Simulation summary

Crystal  Symmetry  System  Theory  Remark  Result  lab value
antifluorite Na2O  -  uniaxial [111] strain of +2.4%  DFT-PBE  -  ε(0) 7.8  unstrained Na2O (Fm-3m): static permittivity 15 (at 450 MHz)
hexagonal GeSb4Te7  P-3m1  -0.5% uniaxial strain along [0001]  rev-vdW-DF2  -  average volume per atom 31.6 Å3/atom  -
delafossite CuInO2  R-3m  +1.5% biaxial strain in the (0001) plane  DFT-r2SCAN  without LO-TO splitting  ω_max(Γ) 666 cm⁻¹  unstrained CuInO2 (3-layer polytype, R-3m): highest zone-centre phonon 678 cm⁻¹ (powder, Raman)
trigonal RuRhCo2  P3m1, trigonal  (0001) plane strained biaxially by +1.5%, remaining dimensions unchanged  rSCAN  -  magnetization M 0.92 μ_B/atom  -
WCoGe  P-62m  -2% biaxial strain in the (10-10) plane  DFT-PBEsol  -  average DOS within approximately ±0.2 eV of the Fermi level 1.226 states/eV per atom; largest single-site spin moment (m_max) 0.000 Bohr magnetons; average in-plane normal stress (+ tensile, − compressive) -6.657 GPa  -
2H-AgInO2  -  biaxial ε_∥ = -3%, (0001) plane  DFT-r2SCAN  doubtful  direction-averaged hole mass m_h (harmonic mean) 1.134 m₀  -
CuTlC2O6  R-3  -  MACE-MPA-0 (machine-learned potential)  -  elastic stiffness constant C11 91.02 GPa; elastic stiffness constant C12 101.3 GPa; elastic stiffness constant C13 38.24 GPa; elastic stiffness constant C33 75.28 GPa; elastic stiffness constant C44 -2.06 GPa  -
rhombohedral TaV2MoO6  R3, rhombohedral  uniaxial [0001] strain of -1%  DFT-PBE  -  average volume per atom 10.6 Å3/atom  -
1T-NbTe2  P-3m1, trigonal  -  vdW-DF-cx  doubtful  mean magnitude of the group velocity on the Fermi surface 4.554 10⁵ m/s  -
trigonal ZrSSe  P3m1, trigonal  -  GW (G0W0 from PBE)  -  calculated bandgap energy 1.06 eV  ZrSSe (alloy, P-3m1): band gap 1.32 eV (optical absorption)
cubic PbCaHfSnO6  F-43m, cubic  -  DFT-PBEsol  -  formation enthalpy -2.43 eV/atom  -
Rb2CsScF6  I4/m  -  DFT-HSE06  -  calculated bandgap energy 8.03 eV  -